crystal; space group; system; measured; functional; result
defect chalcopyrite CdIn2Te4; -; -; a = 6.23 Å (thiogallate, x-ray powder diffraction), density = 5.9 g/cm³ (defect chalcopyrite); DFT-PBEsol; "lattice constant a 6.236 Å; lattice constant c 12.42 Å; density 5.861 g/cm³; mean distance to the nearest neighbour 2.809 Å"
ZrO2; P42/nmc; +3% uniaxial strain along [110]; unstrained ZrO2 (tetragonal, P42/nmc): a = 5.11 Å (face-centred fluorite-type cell), density = 6.1 g/cm³ (high-temperature form); DFT-PBEsol; "lattice constant a 3.628 Å; lattice constant c 5.159 Å; density 6.030 g/cm³; mean distance to the nearest neighbour 2.086 Å; shortest distance from Zr to its first shell of neighbours 2.086 Å; longest distance from Zr to its first shell of neighbours 2.086 Å"
zinc-blende AlP; F-43m; -; a = 5.43 Å (zincblende (B3)), density = 2.38 g/cm³ (298 K); DFT-PBEsol; "lattice constant a 5.468 Å; density 2.355 g/cm³; mean distance to the nearest neighbour 2.368 Å; mean distance from Al to its 4 nearest neighbours 2.368 Å"
rock-salt ScSb; -; at 1.5 GPa; ScSb (Fm-3m) at ambient pressure: a = 5.834 Å (295 K, powder X-ray diffraction); DFT-PBEsol; "lattice constant a 5.766 Å; density 5.777 g/cm³; mean distance to the nearest neighbour 2.883 Å; shortest distance from Sc to its first shell of neighbours 2.883 Å; longest distance from Sc to its first shell of neighbours 2.883 Å; change in volume -1.972 %"
wurtzite GeC; P63mc; +2% biaxial strain in the (0001) plane; -; DFT-PBEsol; "lattice constant a 3.293 Å; lattice constant c 5.288 Å; density 5.661 g/cm³; mean distance to the nearest neighbour 1.995 Å; shortest distance from C to its first shell of neighbours 1.995 Å; longest distance from C to its first shell of neighbours 2.009 Å"
CsCl-type TiRu; -; -; a = 3.06 Å; DFT-PBEsol; "lattice constant a 3.044 Å; density 8.766 g/cm³; mean distance to the nearest neighbour 2.636 Å; mean distance from Ti to its 8 nearest neighbours 2.636 Å"
GeSiC2; P-6m2; -1% uniaxial strain along [1-100]; -; PBE+D3(BJ); "lattice constant a 3.140 Å; lattice constant c 6.670 Å; density 3.611 g/cm³; mean distance to the nearest neighbour 1.815 Å; shortest distance from Ge to its first shell of neighbours 1.816 Å; longest distance from Ge to its first shell of neighbours 1.821 Å"
CuPt-ordered InGaP2; -; -; -; DFT-PBEsol; "lattice constant a 3.999 Å; lattice constant c 19.68 Å; density 4.506 g/cm³; mean distance to the nearest neighbour 2.402 Å"
SiGe; P-3m1; +1% biaxial strain in the (0001) plane; -; DFT (r2SCAN); "lattice constant a 3.946 Å; lattice constant c 6.442 Å; density 3.850 g/cm³; mean distance to the nearest neighbour 2.407 Å; shortest distance from Si to its first shell of neighbours 2.397 Å; longest distance from Si to its first shell of neighbours 2.417 Å"
LaAl2Ge2; P-3m1; +2% uniaxial strain along [0001]; unstrained LaAl2Ge2 (P-3m1): a = 4.297, c = 7.013 Å (diffraction); DFT-PBEsol; "lattice constant a 4.250 Å; lattice constant c 7.070 Å; density 5.077 g/cm³; mean distance to the nearest neighbour 2.656 Å; shortest distance from La to its first shell of neighbours 3.107 Å; longest distance from La to its first shell of neighbours 3.107 Å"
GaBP2; R3m; +3% biaxial strain in the (0001) plane; -; PBE+D3(BJ); "lattice constant a 3.612 Å; lattice constant c 17.44 Å; density 3.603 g/cm³; mean distance to the nearest neighbour 2.089 Å; shortest distance from B to its first shell of neighbours 1.952 Å; longest distance from B to its first shell of neighbours 2.169 Å"
rock-salt ScS; Fm-3m; -; a = 5.19 Å (NaCl type, 298 K), density = 3.59 g/cm³ (pycnometry); DFT-PBEsol; "lattice constant a 5.153 Å; density 3.739 g/cm³; mean distance to the nearest neighbour 2.576 Å; mean distance from Sc to its 6 nearest neighbours 2.576 Å"
PbSnS2; R-3m; -; PbSnS2 (teallite, Pnma): density = 6.36 g/cm³; DFT-PBEsol; "lattice constant a 4.116 Å; lattice constant c 20.17 Å; density 6.563 g/cm³; mean distance to the nearest neighbour 2.894 Å"
argutite (GeO2); -; -1.2% biaxial strain in the (001) plane; "unstrained GeO2 (rutile, P42/mnm): density = 6.2777 g/cm³ (298 K, X-ray density); unstrained GeO2 (tetragonal, P42/mnm): a = 4.388, c = 2.859 Å (X-ray diffraction)"; DFT-PBEsol; "lattice constant a 4.377 Å; lattice constant c 2.909 Å; density 6.235 g/cm³; mean distance to the nearest neighbour 1.888 Å; shortest distance from Ge to its first shell of neighbours 1.888 Å; longest distance from Ge to its first shell of neighbours 1.892 Å"
rock-salt BaS; Fm-3m; -; a = 6.37 Å (rocksalt, 298 K), density = 4.36 g/cm³; DFT-PBEsol; "lattice constant a 6.343 Å; density 4.410 g/cm³; mean distance to the nearest neighbour 3.171 Å"
GeSi3; P3m1; -; -; DFT-PBEsol; "lattice constant a 3.863 Å; lattice constant c 6.383 Å; density 3.159 g/cm³; mean distance to the nearest neighbour 2.367 Å"
hcp Y; -; -; a = 3.647, c = 5.731 Å (α), density = 4.47 g/cm³ (hcp, 293 K); DFT-PBEsol; "lattice constant a 3.598 Å; lattice constant c 5.597 Å; density 4.706 g/cm³; mean distance to the nearest neighbour 3.485 Å; shortest distance from Y to its first shell of neighbours 3.485 Å; longest distance from Y to its first shell of neighbours 3.598 Å"
matlockite-type SrFCl; P4/nmm; -; a = 4.126 Å (PbFCl type); DFT-PBEsol; "lattice constant a 4.085 Å; lattice constant c 6.909 Å; density 4.093 g/cm³; mean distance to the nearest neighbour 2.666 Å"
hexagonal diamond Si; P63/mmc; -; "a = 3.8, c = 6.28 Å (Si(IV), hexagonal hP4, 293 K, metastable phase); Si (Fd-3m): density = 2.33 g/cm³ (bulk)"; DFT-PBEsol; "lattice constant a 3.825 Å; lattice constant c 6.321 Å; density 2.330 g/cm³; mean distance to the nearest neighbour 2.347 Å"
rhombohedral Sb; R-3m; at 0.5 GPa; "Sb (grey, R-3m) at ambient pressure: density = 6.68 g/cm³ (293 K); Sb (rhombohedral, R-3m) at ambient pressure: a = 4.307, c = 11.273 Å (hexagonal axes)"; DFT-PBEsol; "lattice constant a 4.310 Å; lattice constant c 10.99 Å; density 6.861 g/cm³; mean distance to the nearest neighbour 2.923 Å; shortest distance from Sb to its first shell of neighbours 2.923 Å; longest distance from Sb to its first shell of neighbours 3.276 Å"
NiAs-type SnCu; -; -1% uniaxial strain along [0001]; unstrained SnCu (NiAs type, P63/mmc): a = 4.198, c = 5.096 Å (298 K); DFT-PBEsol; "lattice constant a 4.128 Å; lattice constant c 4.931 Å; density 8.317 g/cm³; mean distance to the nearest neighbour 2.574 Å; shortest distance from Sn to its first shell of neighbours 2.683 Å; longest distance from Sn to its first shell of neighbours 2.683 Å"
magnesite (MgCO3); -; -; a = 4.634, c = 15.018 Å (diffraction), density = 3.04 g/cm³ (298 K); DFT-PBEsol; "lattice constant a 4.648 Å; lattice constant c 14.88 Å; density 3.016 g/cm³; mean distance to the nearest neighbour 1.454 Å"
BeCdSSe; P3m1; -; -; DFT-PBEsol; "lattice constant a 3.798 Å; lattice constant c 6.579 Å; density 4.696 g/cm³; mean distance to the nearest neighbour 2.284 Å; shortest distance from Be to its first shell of neighbours 2.193 Å; longest distance from Be to its first shell of neighbours 2.269 Å"
TaNbMoP3; P3m1; -; -; DFT-PBEsol; "lattice constant a 3.260 Å; lattice constant c 9.805 Å; density 8.517 g/cm³; mean distance to the nearest neighbour 2.482 Å"